## NaAlZrO₄ (I-4, #82)
TM results
reciprocal of the direction-averaged inverse hole effective mass: 3.378 mₑ

## Ta₃MoW₄ (Cmmm, #65)
PET-MAD-S 1.6 (machine-learned potential) results
ΔEf: -0.07 eV/atom

## ScGe₂ (Cmcm, #63), +1% biaxial strain in the (001) plane
AM05 results
D(E) averaged from about 0.2 eV below to about 0.2 eV above EF: 0.427 states/eV per atom

## Zr₆ScGa₂O₃ (C2/m, #12)
r2SCAN+D3(BJ)-ATM results
D(E) averaged from about 0.4 eV below to about 0.4 eV above EF: 0.647 states/eV per atom

## scheelite-type ZrGeO₄, +1.5% biaxial strain in the (001) plane, other dimensions held
hybrid DFT (HSE06) results
min. optical phonon freq. at Γ (imag. as negative): 170.0 cm⁻¹

## BCl₃ (P6₃/m, #176), at 3 GPa
vdW-DF3-opt2 results
mean atomic volume: 20.3 Å³ per atom
experiment: BCl3 (P63/m) at ambient pressure: volume 26.21 Å³/atom (diffraction)

## α′-Ag3In (Pm-3m)
OFR2 results
calculated electronic band gap: 0.00 eV

## NaHS (P2₁/m, #11)
hybrid DFT (HSE06) results
remark: without LO-TO splitting
highest phonon wavenumber at q = 0 (without LO–TO splitting): 2663 cm⁻¹

## TiAl3-type Pd₃In, +1.5% uniaxial strain along [110]
DFT (r2SCAN) results
min. optical phonon freq. at Γ (imag. as negative): 131.6 cm⁻¹

## BaPdGe₂ (R-3m, #166)
hybrid DFT (HSE06) results
calculated electronic band gap: 0.00 eV

## Sc₂MnFeAu₈ (I4/mmm, #139)
DFT (PBEsol) results
ΔEf: -0.38 eV/atom

## TaAl3 (Pm-3m)
hybrid DFT (HSE06) results
mean atomic volume: 15.7 Å³ per atom
experiment: TaAl3 (I4/mmm): volume 15.75 Å³/atom (293 K, diffraction)

## Zn₂SiO₄ (Pbam, #55)
r2SCAN+rVV10 results
conduction-band effective mass: 0.30 mₑ

## ScAlN2 (P-4m2), +1% biaxial strain in the (110) plane
DD-RSH-CAM results
calculated lowest direct bandgap: 4.843 eV

## chalcopyrite CuInSe₂ (I-42d, #122)
optB88-vdW results
remark: doubtful: it includes the strain energy of another functional's geometry
ΔEf: -0.39 eV/atom
experiment: formation enthalpy -200 kJ/mol, or -0.52 eV/atom

## CsNaSe (P4/nmm, #129), on the lattice of RbNaSe
DFT (r2SCAN) results
min. optical phonon freq. at Γ (imag. as negative): 54.41 cm⁻¹
average electronic part of the relative permittivity: 3.854
static refractive index n(0) averaged over directions: 1.963
ne − no: 0.002

## Cd₆S₃Se₂Te (P31m, #157)
PET-OMat-S (machine-learned potential) results
ΔEf: -0.59 eV/atom

## Ag₄S₅O (C2, #5)
DFT (r2SCAN) results
remark: doubtful
ΔEf: 0.17 eV/atom

## L12 Fe3Ga (Pm-3m)
vdW-DF-cx results
magnetic moment per atom: 1.71 μB/atom

## ZrTa₃Nb₄ (P4/mmm, #123)
WC results
remark: doubtful: it includes the strain energy of another functional's geometry
ΔEf: 0.04 eV/atom

## RuPt2AuAl2 (P-4m2)
DFT (PBEsol) results
resistivity ρ at 300 K: 31.2 uOhm cm

## Ba₂IrNiO₆ (Fm-3m, #225), +3% biaxial strain in the (001) plane
DFT (r2SCAN) results
maximum atom-resolved spin moment: 1.751 μ_B

## K3Ag3Sb2 (R-3m)
PBEsol+D3 results
remark: doubtful
conduction-band effective mass: 0.27 mₑ

## chalcostibite CuSbS₂, +2.4% biaxial strain in the (100) plane
hybrid DFT (HSE06) results
calculated electronic band gap: 1.34 eV
experiment: CuSbS2 (Pnma): optical gap 1.5 eV (surface oxidised to antimony oxide, optical measurements)